Simulation summary

LDA run on LuKS2 in R-3m, at a pressure of 0.5 GPa finished: m_e* = 0.46 m0
GW (G₀W₀@PBE) run on 2H-SiC in P63mc finished: theoretical band gap = 3.17 eV [experimental value: band gap 3.3 eV (2H)]
PBE+U run on Cr2K4O5 in C2/c finished: volume = 19.2 Å³/atom
GGA-PBE run on α-WO3 in P4/nmm, ε_biax = -4.5% in the (110) plane, all other strains zero (remark: without LO-TO splitting) finished: highest optical phonon frequency at Γ = 1161 cm^-1
LAK run on ZrSi2O6 in C222, at a pressure of 1.5 GPa finished: m_e* = 0.56 m0
PET-MAD-S 1.6 (machine-learned potential) run on MgZnSe2 in R-3m finished: frequency of the lowest Γ-point optical mode (negative values denote imaginary frequencies) = 64.38 cm^-1
GGA-PBE run on AlScGaInO6 in R3, uniaxial strain ε = +3% along [0001] finished: theoretical direct band gap = 2.760 eV
LDA run on NiSrBaAsO6 in F-43m, uniaxial strain ε = +3% along [001] finished: theoretical band gap = 0.00 eV
r²SCAN run on WNbS3Se, 2D form finished: density of electronic states g(E) within roughly 0.2 eV on either side of the Fermi level = 0.476 states/eV per atom
PBE+D3(BJ) run on Ga2NAs in R3m, uniaxial strain ε = +1.5% along [1-100] finished: density of electronic states g(E) within roughly 0.2 eV on either side of the Fermi level = 0.134 states/eV per atom
LAK run on ordered Mg0.6Zn0.4O in R-3m, at a pressure of 4 GPa finished: theoretical band gap = 3.27 eV
HSE run on GeSi5C6 in P31m, +0.5% (10-10) biaxial strain finished: theoretical direct band gap = 3.230 eV
MACE-MPA-0 (machine-learned potential) run on CsCl-type PdHf finished: heat of formation = -0.63 eV per atom [experimental value: PdHf (Cmcm): formation enthalpy -134.8 kJ/mol, or -0.6986 eV/atom (high-temperature mixing calorimetry at 1400 K)]
GGA-PBE run on ordered Sn0.5Si0.5O2 in C2, -3% (100) biaxial strain finished: unit-cell parameter a = 5.368 Å, unit-cell edge length b = 9.146 Å, lattice parameter c = 8.733 Å, density = 3.266 g/cm³, average nearest-neighbor distance = 1.705 Å, minimum first-shell distance around Si = 1.619 Å
GGA-PBEsol run on Co2Mo in Fd-3m, uniaxial strain ε = +0.75% along [001] finished: density = 10.10 g/cm³, average nearest-neighbor distance = 2.443 Å, minimum first-shell distance around Mo = 2.710 Å, maximum first-shell bond length around molybdenum = 2.837 Å, mean transverse normal strain = -0.221 %
optB88-vdW run on TiSiO4 in Cmmm (remark: without LO-TO splitting) finished: highest optical phonon frequency at Γ = 842 cm^-1
MACE-MPA-0 (machine-learned potential) run on InGaS2 in I222 finished: frequency of the lowest Γ-point optical mode (negative values denote imaginary frequencies) = -70.86 cm^-1
GGA-PBE run on Ga in I-43d, +3% uniaxial strain along [110], other dimensions held (remark: doubtful) finished: energy difference ΔE with respect to the unstrained lattice = 3.651 meV/atom
GGA-PBE run on α-CsCl, -1.5% (001) biaxial strain finished: energy difference ΔE with respect to the unstrained lattice = 1.949 meV/atom, direction-averaged in-plane stress σ_ip (positive for tension) = -0.566 GPa
GGA-PBE run on Ta2NbTiSi8 in C222, -2.4% (010) biaxial strain finished: maximum first-shell bond length around titanium = 3.226 Å, strain along the (010) plane normal = 1.480 %
PBE+D3(BJ) run on AlBP2 in P-3m1, at a pressure of 4 GPa finished: volume = 13.7 Å³/atom
Stillinger-Weber (force field) run on ordered Cd0.5Zn0.5Se in P3m1 finished: volume = 25.1 Å³/atom
MACE-MPA-0 (machine-learned potential) run on In2GaP3 in C2221 finished: modulus of rigidity (Hill average) = 33.02 GPa, Young's modulus (Voigt–Reuss–Hill average) = 85.94 GPa
PBE+D3(BJ) run on VSn2S6 in P-3m1 finished: unit-cell parameter a = 3.547 Å, lattice parameter c = 16.99 Å, density = 4.312 g/cm³, average nearest-neighbor distance = 2.508 Å, minimum first-shell distance around S = 2.425 Å, maximum first-shell bond length around sulfur = 2.551 Å
rSCAN run on MoSeTe, sheet, -1.5% biaxial strain in its plane (remark: doubtful) finished: valence band maximum below the vacuum level = 4.94 eV
LAK run on Al2YLuO6 in P4/mmm finished: volume = 10.0 Å³/atom
PET-OMat-S (machine-learned potential) run on PdCoGeSi in Pm finished: heat of formation = -0.36 eV per atom
TPSS run on CdPtHf4 in C2/m (remark: doubtful: it includes the strain energy of another functional's geometry) finished: heat of formation = -0.39 eV per atom
r²SCAN run on Nb2Hf3O10 in I4/mmm, -2.4% (001) biaxial strain finished: strain along the (001) plane normal = 1.336 %
PET-OMat-S (machine-learned potential) run on Co8W2NbTi in P3m1 finished: bulk modulus B_0 = 210 GPa
GGA-PBE run on ordered CdSn0.5Ge0.5O3 in R3, +1.6% (0001) biaxial strain finished: unit-cell parameter a = 5.474 Å, lattice parameter c = 14.98 Å, density = 6.564 g/cm³, average nearest-neighbor distance = 2.036 Å, minimum first-shell distance around Sn = 2.095 Å, maximum first-shell bond length around tin = 2.145 Å
GGA-PBE run on Co3Rh in Cmmm, +0.8% (010) biaxial strain finished: density of electronic states g(E) within roughly 0.2 eV on either side of the Fermi level = 1.330 states/eV per atom, spin polarization near E_F = -59.29 %, largest local magnetic moment (spin contribution) = 1.854 Bohr magnetons, energy difference ΔE with respect to the unstrained lattice = 1.068 meV/atom, direction-averaged in-plane stress σ_ip (positive for tension) = 1.924 GPa